DFT results

wolframite-type GaTaO4 (P2/c), +2% biaxial strain in the (001) plane | DFT (PBEsol) | calculated bandgap: 3.5 eV; vs experimental value: unstrained GaTaO4 (P2/c): band gap 4.61 eV (powder, diffuse reflectance)
auric bromide (P2$_{1}$/c, #14), on the lattice of AuCl3 | PBEsol+D3 | calculated bandgap: 0.2 eV
Hf$_{3}$SSe$_{3}$Te$_{2}$ (Cm, #8), -1.5% uniaxial strain along [010] | r²SCAN+rVV10 | calculated bandgap: 0.0 eV
La2RhCuGe4 (Amm2) | AM05 | calculated bandgap: 0.0 eV
Sr$_{2}$BiSbO$_{6}$ (C2/m, #12) | HSE06@PBE | calculated bandgap: 3.0 eV
TiVRh (P2/c), +3% biaxial strain in the (001) plane, other dimensions held | HSE06 hybrid DFT | calculated bandgap: 0.0 eV
A15 Ti$_{3}$Ir, +0.75% uniaxial strain along [110] | HSE06 hybrid DFT | calculated bandgap: 0.0 eV; vs experimental value: unstrained Ti3Ir (Pm-3n): band gap 0 eV (a metal, no gap)
VOF3 (Aem2) | DD-RSH-CAM | calculated bandgap: 6.7 eV